Computed values

Compound & Space group & System & lab value & Method & Result \\
\hline
Sn4Se3S & Pm-3m & - & - & MACE-MPA-0 (machine-learned potential) & bulk modulus 50 GPa \\
yttrium niobate (YNbO4) & P21/c & under biaxial strain of -1.2% in the (001) plane & unstrained YNbO4 (C2/c): volume = 12.36 Å³/atom (diffraction) & DFT (r2SCAN) & volume 12.9 Å³/atom \\
boron nitride (BN) & - & 2D slab & - & DFT (LDA) & electron affinity 1.47 eV \\
Na2PdC2 & P-3m1 & - & smallest direct gap = 2.09 eV (powder, diffuse reflectance) & HSE06@PBE & calculated smallest direct gap 1.716 eV \\